Computed values

| compound | space group | case | expt. | functional | theoretical smallest direct gap [eV] |
|---|---|---|---|---|---|
| hafnium titanium tin sulfide Hf2TiSnS8 | No. 8 | 2D form, N = 2 layers | - | PBE+D3(BJ) | 0.788 |
| ZrGeTe4 | No. 36 | 2D form, N = 2 layers | - | LDA | 0.460 |
| rutile stannic oxide(100) surface | - | 4.8 Å slab | bulk SnO2 (rutile, P42/mnm): band gap 3.54 eV (298 K, direct) | r²SCAN | 2.328 |
| Ta2O5 | Cmmm | (010) surface, 13.1 Å film | bulk Ta2O5 (Amm2): band gap 4.0 eV (powder, diffuse reflectance) | PBE | 1.934 |
| orthorhombic germanium monoselenide | - | 2D form, 1L | GeSe (Pnma): smallest direct gap 1.52 eV (nanostructure, 4 layers, diffuse reflectance) | HSE06 | 1.592 |
| indium gallium phosphide InGaP2 | No. 156 | - | Ga0.5In0.5P (alloy, F-43m): band gap 1.9 eV (298 K, direct, random alloy (disordered Ga/In)) | r²SCAN | 1.026 |
| Si3C2Ge(110) surface | No. 20 | 13.7 Å slab | - | HSE06@PBE | 1.333 |
| beta-Si3N4 | P63/m | - | Si3N4 (γ, spinel, Fd-3m): band gap 5.05 eV (direct) | PBE0@PBE | 6.705 |
| zinc germanium dinitride(010) surface | No. 14 | 15.9 Å slab | bulk ZnGeN2 (Pna21): band gap 3.4 eV (direct) | HSE06@PBE | 2.922 |
| InGaSSe | No. 160 | - | - | PBE+D3(BJ) | 0.535 |
| HfSnO4 | P21/c | (001) surface, 10.8 Å film | - | PBE0@PBE | 4.668 |
| ZrSiO4 | I-4m2 | (100) surface, 7.4 Å film | - | HSE06@PBE | 5.348 |